At the GW (G0W0@PBE) level, cubic BAs (F-43m) (+3.6% uniaxial strain along [111]) shows a calculated smallest valence-to-conduction band gap at the same k-point of 3.384 eV. In experiments on unstrained BAs (zinc blende, F-43m), the smallest direct gap is 4.12 eV (300 K, spectroscopic ellipsometry).

According to HSE06, CdZnS2 (cadmium zinc sulfide) (P-4m2) has a calculated smallest valence-to-conduction band gap at the same k-point of 2.562 eV.

According to HSE06@PBE, antifluorite Li2O has a calculated smallest valence-to-conduction band gap at the same k-point of 7.143 eV.

At the HSE06@PBE level, cubic LiI (biaxial ε_∥ = +0.75%, (001) plane) shows a calculated smallest valence-to-conduction band gap at the same k-point of 5.394 eV. Experiment gives unstrained LiI (rock salt, Fm-3m) a band gap of 6.1 eV (mostly low-temperature values).